Computed values

We ran PBEsol on NbSn2Te4 (space group No. 12) and found that its mean atomic volume is 29.2 A^3/atom.
We ran r2SCAN on Zn6Se4TeS (space group No. 21) and found that its mean atomic volume is 23.1 A^3/atom.
We ran HSE06 on AlMnNb (space group No. 194) (spins alternating (0001) planes) and found that its mean atomic volume is 16.5 A^3/atom.
When CoRuAs2 (space group P21/m) is calculated with r2SCAN, the mean atomic volume is 14.3 A^3/atom.
We ran HSE06 on ZnBaO2 (space group No. 152) (-1% uniaxial strain along [0001]) and found that its mean atomic volume is 16.8 A^3/atom. Experimentally, unstrained ZnBaO2 (P3121) has a volume of 16.84 Å³/atom (diffraction).
We ran r2SCAN on GaInAg2S4 (space group No. 164) and found that its mean atomic volume is 22.2 A^3/atom.
We ran AM05 on Li3N (space group No. 191) (+1% biaxial strain in the (0001) plane) and found that its mean atomic volume is 11.3 A^3/atom. Experiment gives unstrained Li3N (P6/mmm) a volume of 11.36 Å³/atom (diffraction).
When NiRuTiHf (space group No. 99) is calculated with r2SCAN, the mean atomic volume is 15.1 A^3/atom.
When Ti2PSb (space group P63/mmc) (+2% uniaxial strain along [11-20]) is calculated with PBEsol, the mean atomic volume is 17.6 A^3/atom.
When FeAl5V2 (space group No. 65) is calculated with PBEsol, the mean atomic volume is 14.1 A^3/atom.
When WC (space group P4/nmm) is calculated with PBEsol, the mean atomic volume is 10.3 A^3/atom. In the lab, WC (P-6m2) shows a volume of 10.38 Å³/atom (300 K, diffraction).
When alpha-B6O is calculated with r2SCAN, the mean atomic volume is 7.3 A^3/atom. When B6O (R-3m) is measured, the volume is 7.34 Å³/atom (diffraction).